{"compound": "GeSb2Te4", "space_group": "R3m", "method": "vdW-DF2", "theoretical band gap [eV]": 0.2}
{"compound": "ZrNb2", "space_group": "Fmmm", "system": "(010) surface, 19.7 Å film", "method": "GGA-PBE", "Fermi-level density of states [states/eV per atom]": 1.558}
{"compound": "Be2CaGe2(100) slab", "space_group": "P4/nmm", "system": "3.9 Å slab", "method": "rSCAN", "vacuum work function [eV]": 3.9}
{"compound": "CaSi2", "system": "film, in (11-20) orientation,, ca. 12 Å thick, outermost calcium exchanged for strontium", "method": "GGA-PBEsol", "mean nearest-neighbour distance [angstrom]": 2.601, "vertical height h between the lowest and highest atoms [angstrom]": 10.31, "shortest interatomic distance between a substituted site and the remainder of the film [angstrom]": 3.245}
{"compound": "NbScO4", "space_group": "I4_1/a", "method": "MACE-MPA-0 (machine-learned potential)", "C11 [GPa]": 301.9, "C12 [GPa]": 134.9, "C13 [GPa]": 63.02, "C33 [GPa]": 184.3, "C44 [GPa]": -4.44, "maximum zone-centre phonon frequency ω_max of the modelled cell [cm-1]": 757.7}
{"compound": "Al3PAs2", "space_group": "P3m1", "system": "neutral P vacancy, under +1.2% of biaxial strain in the (0001) plane ({111} on the underlying cubic axes), 24-atom cell, from the pure elements", "method": "PET-OMat-S (machine-learned potential)", "E_form [eV]": 3.9}
{"compound": "Ta4HfC5", "space_group": "C2/m", "system": "neutral O at an interstitial site (O(i)), simulation box of 30 atoms", "method": "r2SCAN+rVV10", "mean density of states in a window of roughly ±0.4 eV centred on EF [states/eV per atom]": 0.252}
{"compound": "CrB-type SrSi", "method": "GGA-PBE", "mean density of states in a window of roughly ±0.2 eV centred on EF [states/eV per atom]": 0.379, "average electron speed at the Fermi level [10⁵ m/s]": 3.842}
{"compound": "ordered Hg0.4Zn0.6S0.6Se0.4", "space_group": "Cm", "method": "PBE0", "theoretical band gap [eV]": 1.5}
{"compound": "AlScYN3(11-20) slab", "space_group": "P3m1", "system": "6.3 Å slab", "method": "LDA", "ionisation energy [eV]": 3.6}
{"compound": "ZrSi2(110) slab", "space_group": "Cmcm", "system": "10.7 Å slab", "method": "LDA", "mean density of states in a window of roughly ±0.2 eV centred on EF [states/eV per atom]": 0.368}
{"compound": "WMoO6", "space_group": "P4cc", "system": "Ta substituting for W, 1 in 4", "method": "RPBE", "remark": "doubtful", "total spin moment ms of the cell [μ_B]": 0.468, "largest on-site spin moment [μ_B]": 0.049}
{"compound": "Sn2Rb2O3", "space_group": "R-3m", "system": "neutral O vacancy (VO), simulation box of 28 atoms", "method": "LDA", "theoretical maximum gap around the Fermi energy [eV]": 0.536, "theoretical E_LUMO − E_HOMO [eV]": 0.536}
{"compound": "cristobalite-like GeSe2(110) slab", "space_group": "I-42d", "system": "8.2 Å slab", "method": "GGA-PBE", "conduction band minimum below the vacuum level [eV]": 4.2}
{"compound": "Co5Fe2(100) slab", "space_group": "C2/m", "system": "12.2 Å slab", "method": "PET-OMat-S (machine-learned potential)", "surface formation energy [J m-2]": 2.4}
{"compound": "Hf2Si2SeS", "space_group": "P4mm", "method": "GGA-PBEsol", "a [angstrom]": 3.519, "ρ_calc [g/cm3]": 8.558, "mean nearest-neighbour distance [angstrom]": 2.613, "Hf–neighbour distance averaged over the 9 closest atoms [angstrom]": 2.748}
{"compound": "W4Nb(110) slab", "space_group": "I4/mmm", "system": "9.0 Å slab", "method": "r²SCAN", "surface formation energy [J m-2]": 3.3}
{"compound": "inverse Heusler CoMn2Si(110) slab", "space_group": "F-43m", "system": "6.0 Å slab", "method": "GGA-PBE", "remark": "doubtful", "vacuum work function [eV]": 4.6}
{"compound": "ordered LiTa0.5Nb0.5O3(11-20) slab", "space_group": "R-3", "system": "5.2 Å slab", "method": "r²SCAN", "surface formation energy [J m-2]": 1.0}
{"compound": "baddeleyite-type TaNO(010) slab", "system": "5.0 Å slab", "method": "GGA-PBEsol", "ionisation energy [eV]": 3.3}
{"compound": "Ga3PAs2(010) slab", "space_group": "Imm2", "system": "11.8 Å slab", "method": "SCAN", "conduction band minimum below the vacuum level [eV]": 4.0}
{"compound": "ZB GaAs(110) slab", "system": "14.2 Å slab", "experiment": "surface energy = 0.87 J/m² ((110) face, fracture energy, fracture experiments)", "method": "GGA-PBE", "surface formation energy [J m-2]": 0.6}
{"compound": "β-CrCsCl3(100) slab", "system": "12.4 Å slab", "method": "LDA", "remark": "not the ground state", "largest on-site spin moment [μ_B]": 3.999}
{"compound": "ordered InAs0.5Sb0.5(100) slab", "space_group": "Pmn2_1", "system": "6.8 Å slab", "method": "rev-vdW-DF2", "ionisation energy [eV]": 4.9}
{"compound": "VTaTi2ZrN5", "space_group": "Imm2", "method": "GGA-PBE", "Ta–neighbour distance averaged over the 6 closest atoms [angstrom]": 2.168}
{"compound": "4H-Ag(10-10) slab", "space_group": "P6_3/mmc", "system": "9.9 Å slab", "method": "GGA-PBE", "mean density of states in a window of roughly ±0.2 eV centred on EF [states/eV per atom]": 0.285}
{"compound": "SnPb3SeS3", "space_group": "Pm-3m", "method": "PET-MAD-S 1.6 (machine-learned potential)", "volume per atom [Å³ per atom]": 27}
{"compound": "Ga3PAsSb", "space_group": "P3m1", "method": "GGA-PBE", "mean density of states in a window of roughly ±0.2 eV centred on EF [states/eV per atom]": 0.025}
{"compound": "MgGeN2(11-20) slab", "space_group": "P3m1", "system": "4.8 Å slab", "experiment": "MgGeN2 (Pna21): band gap = 4.28 eV (film, optical transmittance)", "method": "HSE06@PBE", "theoretical band gap [eV]": 2.0}
{"compound": "FeSc5HfSb2", "space_group": "Amm2", "method": "GGA-PBE", "volume per atom [Å³ per atom]": 22}
{"compound": "BiHgCa", "space_group": "F-43m", "system": "Zn incorporated on the Hg sublattice (ZnHg), 1 in every 8 substituted", "method": "GGA-PBEsol", "a [angstrom]": 7.116, "average nearest-neighbor distance at the 8-coordinate dopant site [angstrom]": 2.985, "lattice volume change on a per-atom basis [%]": -1.261}
{"compound": "AlB3N2AsP", "space_group": "Cm", "method": "PBE+D3", "remark": "doubtful: it includes the strain energy of another functional's geometry", "formation energy [eV atom⁻¹]": -0.1}